First-principles data

LiNaSb4 in No. 12 by HSE06 → volume 30.1 A^3/atom
wurtzite manganese(II) oxide in No. 186 by r2SCANh → volume 13.0 A^3/atom; vs observed: volume 13.26 Å³/atom (diffraction)